| Formula | Symmetry | Case | Functional | Result | measured |
|---|---|---|---|---|---|
| potassium metagallate | P4/mmm | - | rev-vdW-DF2 | volumetric mass density 3.936 g/cm^3; average nearest-neighbor distance ⟨dNN⟩ 2.138 Å; lattice parameter along the a axis 3.848 Å; length of lattice vector c 4.012 Å; mean distance between the potassium site and the 4 closest atoms 2.780 Å | KGaO2 (Pbca): density = 3.78 g/cm³ |
| Hg5ZnS5Se | P2 | - | DFT (PBEsol) | volumetric mass density 7.276 g/cm^3; average nearest-neighbor distance ⟨dNN⟩ 2.466 Å; lattice parameter along the a axis 5.823 Å; length of lattice vector b 5.839 Å; length of lattice vector c 9.247 Å; conventional-cell β 108.3 deg | - |
| boron antimonide | P-6m2 | - | rev-vdW-DF2 | volumetric mass density 4.816 g/cm^3; average nearest-neighbor distance ⟨dNN⟩ 2.157 Å; lattice parameter along the a axis 3.736 Å; length of lattice vector c 7.564 Å; mean distance between the antimony site and the 3 closest atoms 2.157 Å | - |
| PbCdS2 | R3m | - | DFT (LDA) | volumetric mass density 5.658 g/cm^3; average nearest-neighbor distance ⟨dNN⟩ 2.566 Å; lattice parameter along the a axis 4.114 Å; length of lattice vector c 23.05 Å; average distance from the S site to the atoms in its nearest-neighbour shell 2.602 Å | - |
| Ge5C3 | P3m1 | - | DFT (PBE) | volumetric mass density 5.251 g/cm^3; average nearest-neighbor distance ⟨dNN⟩ 2.004 Å; lattice parameter along the a axis 3.172 Å; length of lattice vector c 14.49 Å; mean distance between the carbon site and the 4 closest atoms 1.923 Å | - |
| HfSiCSn | R3m | - | rev-vdW-DF2 | volumetric mass density 7.908 g/cm^3; average nearest-neighbor distance ⟨dNN⟩ 2.272 Å; lattice parameter along the a axis 3.214 Å; length of lattice vector c 47.51 Å; average distance from the Hf site to the atoms in its nearest-neighbour shell 2.813 Å | - |
| Cu2Cd | I4/mmm | - | DFT (r2SCAN) | volumetric mass density 9.240 g/cm^3; average nearest-neighbor distance ⟨dNN⟩ 2.564 Å; lattice parameter along the a axis 3.043 Å; length of lattice vector c 9.294 Å; mean distance between the cadmium site and the 10 closest atoms 2.789 Å | Cu2Cd (P63/mmc): density = 9.01 g/cm³ |
| zinc tin nitride | R3m | - | DFT (PBEsol) | volumetric mass density 6.508 g/cm^3; average nearest-neighbor distance ⟨dNN⟩ 2.039 Å; lattice parameter along the a axis 3.383 Å; length of lattice vector c 16.38 Å; average distance from the Sn site to the atoms in its nearest-neighbour shell 2.019 Å | - |
| Ge2Sc2Te5 | P-3m1 | - | rev-vdW-DF2 | volumetric mass density 5.646 g/cm^3; average nearest-neighbor distance ⟨dNN⟩ 2.917 Å; lattice parameter along the a axis 4.170 Å; length of lattice vector c 17.05 Å; mean distance between the scandium site and the 6 closest atoms 2.953 Å | - |
| CuGeSe2 | P4mm | - | rVV10 | volumetric mass density 5.252 g/cm^3; average nearest-neighbor distance ⟨dNN⟩ 2.532 Å; lattice parameter along the a axis 4.821 Å; length of lattice vector c 4.001 Å; mean distance between the copper site and the 4 closest atoms 2.448 Å | - |
| Mg2CaSb2 | P-3m1 | - | DFT (PBEsol) | volumetric mass density 3.960 g/cm^3; average nearest-neighbor distance ⟨dNN⟩ 2.920 Å; lattice parameter along the a axis 4.642 Å; length of lattice vector c 7.463 Å; mean distance between the antimony site and the 7 closest atoms 3.018 Å | density = 3.95 g/cm³ (Al2CaSi2 type, direct density measurement), a = 4.649, c = 7.561 Å (polycrystal, powder X-ray diffraction) |
| CaMgF4 | Cmc21 | - | DFT (PBE) | volumetric mass density 2.991 g/cm^3; average nearest-neighbor distance ⟨dNN⟩ 2.047 Å; lattice parameter along the a axis 3.861 Å; length of lattice vector b 14.83 Å; length of lattice vector c 5.444 Å; smallest separation between any magnesium atom and another atom 1.947 Å | - |
| CuPt-ordered InGaSb2 | R3m | - | DFT (PBEsol) | volumetric mass density 5.627 g/cm^3; average nearest-neighbor distance ⟨dNN⟩ 2.693 Å; lattice parameter along the a axis 4.467 Å; length of lattice vector c 21.93 Å; smallest separation between any gallium atom and another atom 2.646 Å | - |
| SnGeTe2 | P4mm | - | rev-vdW-DF2 | volumetric mass density 6.212 g/cm^3; average nearest-neighbor distance ⟨dNN⟩ 2.987 Å; lattice parameter along the a axis 5.316 Å; length of lattice vector c 4.224 Å; mean distance between the tellurium site and the 4 closest atoms 3.029 Å | - |
| W2Si3 | Fmmm | - | DFT (PBE) | volumetric mass density 10.17 g/cm^3; average nearest-neighbor distance ⟨dNN⟩ 2.572 Å; lattice parameter along the a axis 3.298 Å; length of lattice vector b 4.471 Å; length of lattice vector c 20.02 Å; mean distance between the silicon site and the 14 closest atoms 2.870 Å | - |
| LaAu3 | Fm-3m | - | DFT (PBE) | volumetric mass density 13.34 g/cm^3; average nearest-neighbor distance ⟨dNN⟩ 3.090 Å; lattice parameter along the a axis 7.136 Å; mean distance between the gold site and the 8 closest atoms 3.090 Å | - |
| Hf4C3N | R-3m | - | DFT (PBEsol) | volumetric mass density 13.15 g/cm^3; average nearest-neighbor distance ⟨dNN⟩ 2.270 Å; lattice parameter along the a axis 3.246 Å; length of lattice vector c 31.72 Å; mean distance between the hafnium site and the 6 closest atoms 2.294 Å | - |
| SnTiSr2O6 | Fm-3m | +1% (110) biaxial strain | DFT (PBE) | volumetric mass density 5.513 g/cm^3; average nearest-neighbor distance ⟨dNN⟩ 2.153 Å; shortest bond length from O to its first coordination sphere 1.969 Å; largest O–ligand distance in the first coordination shell 2.075 Å; relative change in the (110) interplanar spacing -0.671 % | - |
| Sb2SiO5 | Cmc2_1 | - | DFT (PBE) | volumetric mass density 5.218 g/cm^3; average nearest-neighbor distance ⟨dNN⟩ 1.838 Å; lattice parameter along the a axis 15.50 Å; length of lattice vector b 5.356 Å; length of lattice vector c 5.391 Å; mean distance between the antimony site and the 6 closest atoms 2.353 Å | - |
| magnesium peroxide | I4_1/amd | - | DFT (PBE) | volumetric mass density 2.438 g/cm^3; average nearest-neighbor distance ⟨dNN⟩ 1.997 Å; lattice parameter along the a axis 3.955 Å; length of lattice vector c 9.806 Å; smallest separation between any magnesium atom and another atom 1.997 Å | MgO2 (Pa-3): density = 3.3 g/cm³ |
| Ta5P6 | P6_3/mcm | - | DFT (PBEsol) | volumetric mass density 10.07 g/cm^3; average nearest-neighbor distance ⟨dNN⟩ 2.487 Å; lattice parameter along the a axis 5.980 Å; length of lattice vector c 11.62 Å; mean distance between the phosphorus site and the 6 closest atoms 2.600 Å | - |
| Na2Mg2CO | R3m | - | DFT (PBEsol) | volumetric mass density 2.208 g/cm^3; average nearest-neighbor distance ⟨dNN⟩ 2.330 Å; lattice parameter along the a axis 3.804 Å; length of lattice vector c 22.07 Å; average distance from the Na site to the atoms in its nearest-neighbour shell 2.574 Å | - |
| InCoAu2 | P3m1 | - | DFT (PBEsol) | volumetric mass density 14.27 g/cm^3; average nearest-neighbor distance ⟨dNN⟩ 2.698 Å; lattice parameter along the a axis 2.959 Å; length of lattice vector c 8.711 Å; mean distance between the cobalt site and the 12 closest atoms 2.795 Å | - |
| tantalum arsenide | Fm-3m | - | DFT (PBEsol) | volumetric mass density 12.01 g/cm^3; average nearest-neighbor distance ⟨dNN⟩ 2.606 Å; lattice parameter along the a axis 5.211 Å; smallest separation between any tantalum atom and another atom 2.606 Å | - |
| Cd3Pd | Pm-3m | - | DFT (PBEsol) | volumetric mass density 10.22 g/cm^3; average nearest-neighbor distance ⟨dNN⟩ 2.943 Å; lattice parameter along the a axis 4.161 Å; mean distance between the cadmium site and the 12 closest atoms 2.943 Å | - |
| zinc-blende ZnS | - | - | DFT (PBEsol) | volumetric mass density 4.208 g/cm^3; average nearest-neighbor distance ⟨dNN⟩ 2.320 Å; lattice parameter along the a axis 5.358 Å; mean distance between the zinc site and the 4 closest atoms 2.320 Å | density = 4.08 g/cm³ (zincblende, theoretical (fully dense)), a = 5.409 Å (cubic) |
| lanthanum copper oxyselenide | P4/nmm | - | DFT (r2SCAN) | volumetric mass density 6.816 g/cm^3; average nearest-neighbor distance ⟨dNN⟩ 2.441 Å; lattice parameter along the a axis 4.055 Å; length of lattice vector c 8.814 Å; mean distance between the selenium site and the 4 closest atoms 2.507 Å | a = 4.067, c = 8.797 Å (powder, X-ray diffraction) |
| Sn3Si | R3m | - | DFT (r2SCAN) | volumetric mass density 5.119 g/cm^3; average nearest-neighbor distance ⟨dNN⟩ 2.666 Å; lattice parameter along the a axis 4.444 Å; length of lattice vector c 21.86 Å; mean distance between the tin site and the 4 closest atoms 2.748 Å | - |
| Mo2W2TaC5 | P3m1 | ordered, space group P3m1, 7% unlike pairs | DFT (PBEsol) | volumetric mass density 12.72 g/cm^3; average nearest-neighbor distance ⟨dNN⟩ 2.186 Å; lattice parameter along the a axis 2.919 Å; length of lattice vector c 28.32 Å | - |
| Sr3Co2Se5Cl2 | I4/mmm | - | rev-vdW-DF2 | volumetric mass density 4.915 g/cm^3; average nearest-neighbor distance ⟨dNN⟩ 2.616 Å; lattice parameter along the a axis 4.452 Å; length of lattice vector c 28.86 Å; mean distance between the selenium site and the 2 closest atoms 2.341 Å | - |
| HfN | P63/mmc | - | DFT (PBE) | volumetric mass density 13.68 g/cm^3; lattice parameter along the a axis 3.150 Å; mean distance between the hafnium site and the 6 closest atoms 2.271 Å | HfN (NaCl type, Fm-3m): density = 13.6 g/cm³ |
| NiMnS2 | P4/mmm | - | DFT (LDA) | volumetric mass density 5.642 g/cm^3; average nearest-neighbor distance ⟨dNN⟩ 2.350 Å | - |